Mn2NiCuSb2 (R3m) by r²SCAN → magnetic moment 1.50 μ_B/atom
zinc-blende GaSb by PBE+D3(BJ) → K0 51 GPa; vs experimental value: bulk modulus 56 GPa (polycrystal, 298 K)
Ga6AlAs6Sb (Cm), at p = 1 GPa by GGA-PBEsol → computed lowest direct bandgap 0.385 eV
ZrTiGe2Si2 (F222), +0.75% equibiaxial strain in (001) by PET-OMat-S (machine-learned potential) → total energy per atom referenced to zero strain 1.268 meV/atom, mean in-plane normal stress in the tension-positive convention 1.649 GPa
As2STe2, two-dimensional (2D) nanosheet by GGA-PBE (remark: without LO-TO splitting) → highest optical phonon frequency at Γ 247 cm⁻¹
Co2PF (R-3m) by DFT-LDA → computed energy gap 0.00 eV
AuGaBr4 (Cmmm) by PBE+D3(BJ) → nearest-neighbor distance averaged over all atoms 2.610 angstrom, a 8.850 angstrom, cell parameter along the b axis 9.782 angstrom, c-axis length 3.867 angstrom, mean distance between the Br site and its first-shell neighbors 2.611 angstrom
NbNO5 (P4/nmm) by GGA-PBEsol → lowest optical phonon frequency at Γ (imaginary shown as negative) -94.39 cm⁻¹, relative permittivity εr (electronic contribution, averaged over directions) 5.643, n_avg (long-wavelength limit, mean over directions) 2.376, double refraction (ne − no) 0.150
EuIn2Si2 (P4mm), uniaxially strained by +1.2% along [001] by GGA-PBEsol → mean lateral strain ε_lat -0.276 %
pyrolusite (MnO2), -0.5% equibiaxial strain in (001) by HSE → maximum atom-resolved spin moment 2.516 μ_B; vs experimental value: unstrained MnO2 (P42/mnm): ordered moment 2.34 μB (for Mn)
ScIn2GaN4 (P3m1), +1.2% equibiaxial strain in (0001) by CHGNet 0.3.0 (machine-learned potential) → V/N 14.8 Å³/atom
LiNbO3-type NiTiO3, -1% equibiaxial strain in (0001) by rigid-ion Morse (force field) → total energy per atom referenced to zero strain 2.633 meV/atom, mean in-plane normal stress in the tension-positive convention -4.197 GPa
PdPb2 (I4/mcm), +4.5% equibiaxial strain in (001) by GGA-PBE → V/N 25.7 Å³/atom; vs experimental value: unstrained PdPb2 (I4/mcm): volume 22.95 Å³/atom (diffraction)
SrAl2B2O7 (R32) by r²SCAN → V/N 14.0 Å³/atom; vs experimental value: volume 13.84 Å³/atom (diffraction)
YTaO4 (I-4m2), +2.4% equibiaxial strain in (001), other strain components zero by r²SCAN → computed energy gap 2.81 eV; vs experimental value: YTaO4 (P2/c): optical gap 5.1 eV (at an unstated temperature, from absorption and luminescence, on a powder)
TaSiCSn (P3m1) by GGA-PBEsol → ΔEf 0.59 eV atom⁻¹